Computed values

crystal, space group, system, theory, remark, result, experimental value
Sn4Fe4Zr3, "Pnma, no. 62", "u: 4.0, double counting: fixed, bands: r2scan, kelvin: 600", "r2SCAN+DMFT at 600 K with U = 4 eV and a fixed double counting, paramagnetic", -, DMFT gap in the paramagnetic phase 0.0 eV; largest long-lived local moment along one axis in paramagnetic DMFT 1.97 Bohr magnetons; maximum instantaneous local moment along a single axis (DMFT) 2.40 Bohr magnetons, -
Nb4TiS8, "P63/mmc, no. 194", (0001) surface plane, r2SCAN+rVV10, -, electron work function 3.85 eV, -
TbRhO3, Pnma, -, DD-r2SCANH, 4f levels left out, energy by which the lowest direct gap exceeds the band gap with the DD-r2SCANH functional 0.00 eV, -
Ir3Fe, "Pm-3m, no. 221", "u: 6.8, j: 0.88, double counting: fixed, bands: r2scan, kelvin: 600", "r2SCAN+DMFT at 600 K with U = 6.8 eV, J = 0.88 eV and a fixed double counting, paramagnetic", -, DMFT gap in the paramagnetic phase 0.0 eV; m*/m_band (DMFT) 1.43; Sommerfeld constant per formula unit calculated within DMFT 13.7 mJ/(mol K²); largest long-lived local moment along one axis in paramagnetic DMFT 0.83 Bohr magnetons; maximum instantaneous local moment along a single axis (DMFT) 2.07 Bohr magnetons, -
NiAs-type titanium monoantimonide, "P63/mmc, no. 194", -, "PBEsol+DMFT at 600 K with a fixed double counting, paramagnetic", -, DMFT gap in the paramagnetic phase 0.0 eV; m*/m_band (DMFT) 1.30; Sommerfeld constant per formula unit calculated within DMFT 6.8 mJ/(mol K²); maximum instantaneous local moment along a single axis (DMFT) 1.66 Bohr magnetons; largest long-lived local moment along one axis in paramagnetic DMFT 0.30 Bohr magnetons, -
In5Te, Cm, -, r2SCAN+rVV10, -, volume 28.3 Å³ per atom, -
Y2SrTe4, "P2/m, no. 10", -, r2SCAN, -, shear modulus μ 21 GPa; E 52 GPa, -
Ir3MnY2, "P63/mmc, no. 194", (10-12) surface plane, r2SCAN, -, surface energy 1.83 J/m², -
OsGd3, "Pnma, no. 62", -, r2SCAN, -, incompressibility 62 GPa, -
SnV6Si, "Pm-3, no. 200", -, r2SCAN, -, mass per unit volume 6.75 g/cm3; decomposition energy ΔE_d (compound minus competing phases) 48 meV atom⁻¹; atomization energy per atom 4.77 eV per atom; density of states at the Fermi level 1.05 per eV per atom, -
β-gallium sesquiselenide, "Cc, no. 9", -, HSEsol, -, computed minimum vertical gap between the valence and conduction bands 2.10 eV; computed band-gap energy (incl. SOC) 2.03 eV; mass per unit volume 5.14 g/cm3; decomposition energy ΔE_d (compound minus competing phases) -19 meV atom⁻¹, "band gap = 2.28 eV (optical absorption edge), band gap = 1.96 eV (β, 300 K, indirect, electroabsorption)"
Cd2Sb2O7, C2/m, -, G₀W₀@r2SCAN, -, G0W0-corrected r2SCAN minimum direct band gap 3.88 eV; difference between the direct and fundamental band gaps (G0W0 from r2SCAN) 0.58 eV, -
Th2Cu2Sn, Cmmm, (061) surface, r2SCAN+rVV10, -, electron work function 3.55 eV, -
sudburyite (palladium monoantimonide), "P63/mmc, no. 194", -, r2SCAN, -, total magnetic moment per atom 0.00 μB/atom, -
Ni6Lu3Si2, "Im-3m, no. 229", -, r2SCAN, -, mass per unit volume 9.78 g/cm3; decomposition energy ΔE_d (compound minus competing phases) -17 meV atom⁻¹; atomization energy per atom 5.25 eV per atom; density of states at the Fermi level 0.27 per eV per atom, -
CdSrK2Sb2, "Pmc21, no. 26", -, r2SCAN, -, reaction energy for Sb(s) loss 1.35 eV per Sb atom, -